Calculated properties

Task: estimate the LDA result for BaAlTe2F (P4/mmm) (on the lattice of BaScTe2F).
Answer: density of states N(E) averaged over approximately E_F ± 0.2 eV 0.247 states/eV per atom

Task: estimate the r2SCAN+SOC result for CrTl (Fd-3m).
Answer: density of states N(E) averaged over approximately E_F ± 0.2 eV 0.487 states/eV per atom, maximum spin magnetic moment on a single atom 4.126 μB and maximum absolute site-resolved orbital moment m_orb 0.020 μB

Q: What does LDA give for ReCoGe (P-62m) (on the lattice of MnCoGe)?
A: The density of states N(E) averaged over approximately E_F ± 0.2 eV is 1.163 states/eV per atom and the maximum spin magnetic moment on a single atom is 0.000 μB.

Q: What does GGA-PBEsol give for tetragonal MoB (I41/amd) (-4.5% uniaxial strain along [001])?
A: The density of states N(E) averaged over approximately E_F ± 0.2 eV is 0.329 states/eV per atom, the E_strain is 34.48 meV/atom and the uniaxial normal stress (compression negative) is -25.02 GPa.

Experiment gives Fe3Ga (Fm-3m) an ordered moment of 1.5 μB (for Fe, 298 K, site A).
Task: estimate the TASK result for Fe3Ga (Immm).
Answer: density of states N(E) averaged over approximately E_F ± 0.2 eV 0.484 states/eV per atom, average Fermi velocity 4.758 10⁵ m/s, spin polarization P close to the Fermi level -42.35 % and maximum spin magnetic moment on a single atom 2.731 μB

Task: estimate the LAK result for trigonal Al2Ga2N3As (P3m1) (-1.2% uniaxial strain along [0001]).
Answer: density of states N(E) averaged over approximately E_F ± 0.2 eV 0.077 states/eV per atom

Q: What does AM05 give for tetragonal CoNi2Ga (P4/mmm) (-3% biaxial strain in the (001) plane)?
A: The density of states N(E) averaged over approximately E_F ± 0.2 eV is 1.086 states/eV per atom, the average Fermi velocity is 2.203 10⁵ m/s, the spin polarization P close to the Fermi level is -48.62 %, the maximum spin magnetic moment on a single atom is 1.038 μB, the E_strain is 16.90 meV/atom and the average in-plane normal stress (+ tensile, − compressive) is -8.540 GPa.

Task: estimate the r²SCAN result for rhombohedral GeSi8C (R3m) (-3% uniaxial strain along [11-20]).
Answer: density of states N(E) averaged over approximately E_F ± 0.2 eV 0.056 states/eV per atom, E_strain 8.501 meV/atom and uniaxial normal stress (compression negative) -4.891 GPa

Task: estimate the GGA-PBEsol result for fluorite-type PtSn2 (Fm-3m) (+2.25% shear strain between [110] and [001]).
Answer: density of states N(E) averaged over approximately E_F ± 0.2 eV 0.349 states/eV per atom, average Fermi velocity 8.700 10⁵ m/s, E_strain 1.086 meV/atom and shear component of the stress tensor 0.669 GPa

Task: estimate the GGA-PBEsol result for quaternary Heusler CrFeCoGe (+0.8% biaxial strain in the (001) plane).
Answer: density of states N(E) averaged over approximately E_F ± 0.2 eV 0.744 states/eV per atom, average Fermi velocity 1.370 10⁵ m/s, spin polarization P close to the Fermi level 98.22 %, maximum spin magnetic moment on a single atom 1.695 μB, magnetocrystalline anisotropy energy (positive for an easy axis) -0.012 meV/atom and magnetocrystalline anisotropy energy per unit volume (positive values favor an easy axis) -0.175 MJ/m³

Task: estimate the r²SCAN result for rhombohedral CuInSn6 (R-3) (-3.6% uniaxial strain along [1-100], other dimensions held).
Answer: density of states N(E) averaged over approximately E_F ± 0.2 eV 0.470 states/eV per atom and uniaxial normal stress (compression negative) -2.876 GPa

Q: What does r²SCAN give for cubic BaSrPbRuO6 (F-43m) (remark: not the ground state)?
A: The density of states N(E) averaged over approximately E_F ± 0.2 eV is 0.112 states/eV per atom, the spin polarization P close to the Fermi level is -7.69 % and the maximum spin magnetic moment on a single atom is 1.885 μB.

Task: estimate the vdW-DF-C09 result for rhombohedral VSe2 (R-3m) (on the lattice of SnSe2).
Answer: density of states N(E) averaged over approximately E_F ± 0.2 eV 1.193 states/eV per atom, spin polarization P close to the Fermi level 83.09 % and maximum spin magnetic moment on a single atom 1.567 μB

Task: estimate the HSE result for orthorhombic ZnSnBi2 (Pmmn) (-1% uniaxial strain along [001]).
Answer: density of states N(E) averaged over approximately E_F ± 0.2 eV 0.377 states/eV per atom

Q: What does vdW-DF-C09 give for monoclinic Ti5In2 (C2/m) (-1% uniaxial strain along [001])?
A: The density of states N(E) averaged over approximately E_F ± 0.2 eV is 1.054 states/eV per atom.

Q: What does HSE give for orthorhombic Ta2TiMoSi4 (Pmm2) (+0.5% uniaxial strain along [010])?
A: The density of states N(E) averaged over approximately E_F ± 0.2 eV is 0.298 states/eV per atom, the E_strain is 0.316 meV/atom and the uniaxial normal stress (compression negative) is 1.281 GPa.

Task: estimate the rMS-RPBEl result for CaLaMg (I4mm).
Answer: density of states N(E) averaged over approximately E_F ± 0.2 eV 1.177 states/eV per atom and average Fermi velocity 2.468 10⁵ m/s

Task: estimate the PBEsol+SOC result for tetragonal UCuSb2 (P4/nmm).
Answer: density of states N(E) averaged over approximately E_F ± 0.2 eV 1.539 states/eV per atom, maximum spin magnetic moment on a single atom 1.740 μB and maximum absolute site-resolved orbital moment m_orb 2.582 μB

Q: What does r2SCAN+rVV10 give for Co3IrGe4 (C2/m)?
A: The density of states N(E) averaged over approximately E_F ± 0.2 eV is 0.514 states/eV per atom.

Task: estimate the r2SCAN-L result for tetragonal Sr2Pt4Si3 (I-4m2).
Answer: density of states N(E) averaged over approximately E_F ± 0.2 eV 0.584 states/eV per atom

Q: What does vdW-DF-cx give for monoclinic Ag4PtCu3 (C2/m)?
A: The density of states N(E) averaged over approximately E_F ± 0.2 eV is 0.260 states/eV per atom.

Q: What does GGA-PBEsol give for cubic NiRhPdGa (F-43m) (+2% biaxial strain in the (001) plane, other dimensions held)?
A: The density of states N(E) averaged over approximately E_F ± 0.2 eV is 1.169 states/eV per atom, the average Fermi velocity is 1.655 10⁵ m/s, the spin polarization P close to the Fermi level is -65.99 %, the maximum spin magnetic moment on a single atom is 0.586 μB, the magnetocrystalline anisotropy energy (positive for an easy axis) is -0.005 meV/atom and the magnetocrystalline anisotropy energy per unit volume (positive values favor an easy axis) is -0.060 MJ/m³.

Q: What does r²SCAN give for tetragonal ZrCrPt6 (P4/mmm)?
A: The density of states N(E) averaged over approximately E_F ± 0.2 eV is 0.865 states/eV per atom, the spin polarization P close to the Fermi level is 38.08 % and the maximum spin magnetic moment on a single atom is 3.473 μB.

Task: estimate the GGA-PBEsol result for tetragonal Cu5AgNi2 (I4/mmm).
Answer: density of states N(E) averaged over approximately E_F ± 0.2 eV 0.581 states/eV per atom, Voigt–Reuss–Hill shear modulus 58.39 GPa, E_VRH 157.4 GPa, C11 220.9 GPa, C12 138.6 GPa and C13 158.0 GPa

Task: estimate the LDA result for trigonal TiVCSi (P-3m1).
Answer: density of states N(E) averaged over approximately E_F ± 0.2 eV 0.447 states/eV per atom

Task: estimate the r²SCAN result for Mg2Co2Ga3 (C2/m).
Answer: density of states N(E) averaged over approximately E_F ± 0.2 eV 0.566 states/eV per atom

Q: What does r²SCAN give for AgIn (Pm-3m)?
A: The density of states N(E) averaged over approximately E_F ± 0.2 eV is 0.374 states/eV per atom, the average Fermi velocity is 12.47 10⁵ m/s and the energy difference ΔE with respect to the P4mm phase is 32.36 meV/atom.

Q: What does SCAN give for MgTaIr2 (Fm-3m)?
A: The density of states N(E) averaged over approximately E_F ± 0.2 eV is 0.927 states/eV per atom and the average Fermi velocity is 3.242 10⁵ m/s.

In experiments on unstrained NbCo2Al (Fm-3m), the ordered moment is 0.67 μB (for Co).
Q: What does HSE give for cubic NbCo2Al (Fm-3m) (on the lattice of NbIr2Al)?
A: The density of states N(E) averaged over approximately E_F ± 0.2 eV is 0.337 states/eV per atom, the spin polarization P close to the Fermi level is -38.62 % and the maximum spin magnetic moment on a single atom is 1.703 μB.

Task: estimate the optB88-vdW result for tetragonal LuGaSn2 (P4/nmm).
Answer: density of states N(E) averaged over approximately E_F ± 0.2 eV 0.428 states/eV per atom

Q: What does HSE give for WSi (P213) (+4.5% uniaxial strain along [111])?
A: The density of states N(E) averaged over approximately E_F ± 0.2 eV is 0.399 states/eV per atom.

Task: estimate the r2SCAN-L result for tetragonal Mg2RuCu (P4/mmm) (+2% biaxial strain in the (110) plane).
Answer: density of states N(E) averaged over approximately E_F ± 0.2 eV 0.470 states/eV per atom, average Fermi velocity 4.343 10⁵ m/s, E_strain 6.346 meV/atom and average in-plane normal stress (+ tensile, − compressive) 3.353 GPa